Crystal	Symmetry	Case	experimental value	Theory	Result
Li3As	P63/mmc	(0001) surface, 7.8 Å film	-	DFT-PBEsol	conduction band minimum below the vacuum level 1.7 eV
demicheleite-(Cl) (BiSCl)	-	-	band gap 1.89 eV (experimental value quoted from Springer Materials)	HSE06@PBE	theoretical widest band gap in the vicinity of the Fermi level 2.494 eV; theoretical energy of the lowest unoccupied state relative to the highest occupied state 2.494 eV
CuAu-ordered CuInS2	-	cadmium substitutional on indium, 1 in 8	undoped CuInS2 (chalcopyrite, I-42d): band gap 1.5 eV	hybrid DFT (HSE06)	theoretical widest band gap in the vicinity of the Fermi level 1.214 eV; theoretical energy of the lowest unoccupied state relative to the highest occupied state 0.000 eV
CaP2O4H4	C2/c	neutral hydrogen monovacancy (site 1 of 2), 66-atom cell	-	r2SCANh	theoretical energy of the lowest unoccupied state relative to the highest occupied state 2.998 eV; total spin magnetic moment of the cell 1 Bohr magnetons; maximum atom-resolved spin moment 0.127 Bohr magnetons